First-principles data

* Heusler MnFe2Ge: PBEsol net magnetization 0.8 μB/atom [measured: MnFe2Ge (alloy, P63/mmc): saturation moment per atom 1.375 μB (saturation magnetization)]
* MgFeIr2 (Fm-3m), (110) surface, 6.4 Å film: HSE06 net magnetization 1.1 μB/atom
* KCrO2 (P63/mmc): PBEsol (remark: not the ground state) net magnetization 0.8 μB/atom
* Ni3Cu (P4/mmm): PBEsol net magnetization 0.4 μB/atom
* YHf4Co5(110) surface (P4/mmm), 8.9 Å film: HSE12s net magnetization 0.4 μB/atom
* IrCoGa2(110) surface (P4/mmm), 8.3 Å film: PBEsol net magnetization 0.0 μB/atom
* antiperovskite Mn4N (Pm-3m): PBEsol (remark: doubtful) net magnetization 0.3 μB/atom [measured: saturation moment per atom 0.234 μB (4.2 K, ferromagnetic component, neutron diffraction)]
* Ca5MnP4 (Cm): r2SCAN (remark: not the ground state) net magnetization 0.5 μB/atom
* NiAgCu4(10-10) surface (P-3m1), 4.5 Å film: r2SCAN net magnetization 0.1 μB/atom
* Co4NiCu2 (R-3m): PBEsol net magnetization 0.9 μB/atom
* HoTlS2 (R-3m): MS-PBEl (remark: not the ground state) net magnetization 1.0 μB/atom
* K2OsBr6(001) surface (C2/m), 11.9 Å film: vdW-DF-C09 net magnetization 0.2 μB/atom
* RuCoCu2Al5 (Imm2): PBEsol net magnetization 0.1 μB/atom
* La2ScTiO6 (P21/c), (010) surface, 5.7 Å film: r2SCAN net magnetization 0.1 μB/atom
* Fe2Co (I4/mmm): r2SCAN net magnetization 2.5 μB/atom
* MnPd3Al4 (P4/mmm): r2SCAN net magnetization 0.4 μB/atom
* FeCo4Pt5(110) surface (Pmmm), 6.5 Å film: r2SCAN net magnetization 1.4 μB/atom
* VNbO4(001) surface (I41/a), 10.1 Å film: WC net magnetization 0.3 μB/atom
* UBi2(100) surface (P4/nmm), 11.0 Å film: PBEsol (remark: not the ground state) net magnetization 0.7 μB/atom
* Gd2CuO4 (I4/mmm), (100) surface, 5.8 Å film: r2SCAN net magnetization 2.0 μB/atom
* CuTa2O6 (Imm2): HSE06 net magnetization 0.1 μB/atom
* Mg4NiO5(100) surface (C2/m), 4.3 Å film: r2SCAN (remark: doubtful) net magnetization 0.1 μB/atom
* Co3Cu, (11-20) slab, about 7 Å thick ({110} on the underlying cubic axes), with Pt for the outermost Cu: HSE06 net magnetization 1.5 μB/atom
* CoO (P63mc): PBEsol+SOC (remark: not the ground state) net magnetization 0.6 μB/atom
* Ni3Fe (P63/mmc): r2SCAN net magnetization 1.3 μB/atom [measured: Ni3Fe (Cu3Au type, Pm-3m): saturation moment per atom 1.2 μB (0 K, ordered state)]
* CsCrTe2 (R-3m): PBEsol net magnetization 0.8 μB/atom
* Co2P2O7 (P21/c): r2SCAN+rVV10 (remark: not the ground state) net magnetization 0.5 μB/atom
* FeRuAg2O8 (I-4): r2SCAN net magnetization 0.1 μB/atom
* Co2FeNi (Pmm2): r2SCAN (remark: doubtful: this method may have relaxed the cell to another structure than the given one) net magnetization 1.8 μB/atom
* NiAg2Cu4(11-20) surface (R3m), 6.6 Å film: HSEsol net magnetization 0.1 μB/atom
* IrCo8 (I4/mmm): BEEF-vdW net magnetization 1.5 μB/atom
* LaCr2P2 (I4/mmm): r2SCAN net magnetization 0.9 μB/atom